Task: estimate the DFT-PBEsol result for orthorhombic Au2MoTa (space group Cmmm).
Answer: bulk modulus B_0 229 GPa

Q: What does rVV10 give for h-boron nitride (space group P63/mmc) (-1.5% strain applied along the [1-100] axis) (remark: without LO-TO splitting)?
A: The maximum zone-center phonon frequency (no LO-TO splitting) is 1370 cm-1.
Experiment gives unstrained BN (hexagonal, P63/mmc) a highest zone-centre phonon of 1370 cm⁻¹ (Lorentz oscillator parameters from literature infrared data).

Q: What does MACE-MPA-0 (machine-learned potential) give for rhombohedral CdPbTe2 (space group R3m)?
A: The ΔH_f is -0.4 eV atom⁻¹.

Q: What does DFT-PBEsol give for orthorhombic Mg3O5Sr2 (space group Immm)?
A: The electron effective mass m* is 0.40 m0.

Q: What does DFT-r2SCAN give for rhombohedral SSc2Te (space group R3m) (ε_biax = +2% in the (11-20) plane)?
A: The mean atomic volume is 22 A^3/atom.

Task: estimate the DFT-HSE06 result for hexagonal GeN2PTi4 (space group P-6m2) (with the lattice vectors of V4GePN2).
Answer: calculated bandgap energy 0.0 eV

Task: estimate the DFT-r2SCAN result for tetragonal BGaLi2S4 (space group I-4).
Answer: mean atomic volume 17 A^3/atom

Q: What does N12 give for ScAlN2 (space group P4/mmm) (+0.8% biaxial strain in the (001) plane)?
A: The calculated lowest direct bandgap is 0.610 eV.